{"formula": "Au2BaO4", "sg": "#88", "xc": "B3LYP", "calculated band gap [eV]": 3.3}
{"formula": "Al10Ga2InSb11As2", "sg": "#5", "xc": "r2SCAN with the gap of HSE06, with independent particles", "highest principal refractive index at 1310 nm": 3.34}
{"formula": "InMg2LiSb4", "sg": "#7", "xc": "r²SCAN", "shear modulus [GPa]": 17, "Young's modulus [GPa]": 44}
{"formula": "Nb3Li", "sg": "#67", "xc": "GGA-PBEsol", "magnetic moment [μB per atom]": 0.0}
{"formula": "BiAl3In2Sb4", "sg": "#160", "case": "wavelength: 980, thickness: 1000, diameter: 20, bias: 1, gap: HSE06, bands: hse06", "xc": "AMSET (on HSE06's bands)", "mobility of electrons in the photodiode [cm²/(V s)]": 4804.2, "mobility of holes in the photodiode [cm²/(V s)]": 1326.1}
{"formula": "Mg3BaGeN4", "sg": "#8", "xc": "r²SCAN", "bulk modulus [GPa]": 113}
{"formula": "GeSbSe", "sg": "Pnna", "xc": "r2SCAN+rVV10", "magnetic moment [μB per atom]": 0.0}
{"formula": "Mg2Si5O12", "sg": "#13", "xc": "r²SCAN", "magnetic moment [μB per atom]": 0.0}
{"formula": "ceria (cerium(IV) oxide)", "measured": "smallest direct gap 3.27 eV (cubic fluorite, powder, UV-vis absorption)", "xc": "HSE", "calculated least direct gap [eV]": 3.67}
{"formula": "NaAu4Ga2", "sg": "P21/c", "case": "(10-1) surface", "xc": "r2SCAN+rVV10", "work function [eV]": 3.7}
{"formula": "NbTaB4", "sg": "#191", "case": "(10-12) face", "xc": "r²SCAN", "work function [eV]": 4.4}
{"formula": "Bi2GeS4", "sg": "#166", "xc": "Meep, on r2SCAN+D4 with the gap of HSE06", "wire-grid extinction ratio at 365 nm [dB]": 48.5, "wire-grid transmittance at 365 nm [%]": 58}
{"formula": "MnMg3O4", "sg": "#221", "xc": "r2SCAN+U", "magnetic moment [μB per atom]": 0.0}
{"formula": "SrMnO3", "sg": "Pm-3m", "measured": "SrMnO3 (4H hexagonal perovskite, P63/mmc): band gap 2.5 eV (film, UV-Vis transmission)", "xc": "HSE", "calculated band gap [eV]": 1.9}
{"formula": "LaBe2B3O8", "sg": "Cc", "xc": "r2SCAN+rVV10", "formation energy [eV per atom]": -3.0}
{"formula": "Zn2Sb3As", "sg": "P41", "case": "(110) surface", "xc": "r²SCAN", "surface energy [J/m²]": 0.5}
{"formula": "Bi4Ba5", "sg": "#64", "case": "ISPIN = 1", "xc": "r2SCAN+rVV10", "volume [Å³ per atom]": 43}
{"formula": "WCrO4", "sg": "#2", "xc": "HSE", "formation energy [eV per atom]": -2.1}
{"formula": "Na2CaTe", "sg": "I4/mmm", "xc": "r2SCAN+rVV10", "volume [Å³ per atom]": 36}
{"formula": "Y2BiS", "sg": "R-3m", "case": "spin-orbit: if heavy", "xc": "the bands' velocities (r2SCAN, with PBEsol's spin-orbit correction)", "plasma energy in r2SCAN [eV]": 3.61}
{"formula": "VNi13O16", "sg": "#123", "xc": "r2SCAN+U", "remark": "the magnetic order is undecided", "magnetic moment [μB per atom]": 0.0}
{"formula": "WNb3", "sg": "#65", "xc": "r²SCAN", "magnetic moment [μB per atom]": 0.0}
{"formula": "InCd4Cu4Pd", "sg": "#160", "xc": "r²SCAN", "volume [Å³ per atom]": 16}
{"formula": "Sc3TlKTe6", "sg": "#5", "xc": "GGA-PBEsol", "bulk modulus [GPa]": 28}